Simulation summary

SnGeSSe in Pm, 2D slab, 2 layers / PBE (remark: doubtful) / ionization potential (IP) 4.82 eV
zinc-blende InN / PBE / average volume per atom 16.1 Å³ per atom [measured: InN (P63mc): volume 15.39 Å³/atom (diffraction)]